First-principles data

HfTaTiN3 in Imm2 was studied in SevenNet-0 (machine-learned potential), where its lowest Γ-point phonon frequency excluding acoustic modes (imaginary reported as negative) equals -49.21 cm^-1.
CdMn2ZnSe4 in Pm (+3% biaxial strain in the (100) plane) was studied in MACE-MPA-0 (machine-learned potential), where its mean atomic volume equals 27.5 A^3/atom.
An ultrathin sheet of HfSn3S7Se was studied in HSE03, where its ionization potential equals 7.05 eV.
In experiments on Cu2FeGeS4 (I-42m), the ordered moment is 3.5 μB (for Fe, 4.2 K, powder neutron diffraction). stannite-type Cu2FeGeS4 was studied in PBEsol, where its average DOS within approximately ±0.2 eV of the Fermi level equals 0.316 states/eV per atom, its spin polarisation in the vicinity of the Fermi level equals -53.78 % and its highest spin moment of any atom equals 2.881 μ_B.
Within r2SCAN, Zr3TiO8 in Amm2 (at 8 GPa) is found to have a calculated Eg of 3.20 eV.
Within PBE, FeCu3 in P4/mmm is found to have a magnetization M of 0.67 Bohr magnetons per atom.
RuCoPtSi6 in P-3m1 (P-3m1 order with 33% unlike pairs) was studied in PBE (remark: doubtful: it includes the strain energy of another functional's geometry), where its energy relative to the ordered P3m1 structure equals 1.385 meV atom⁻¹.
CdNi3O4 in Pm-3m (+1% uniaxial strain along [111]) was studied in CHGNet 0.3.0 (machine-learned potential), where its mean atomic volume equals 10.7 A^3/atom.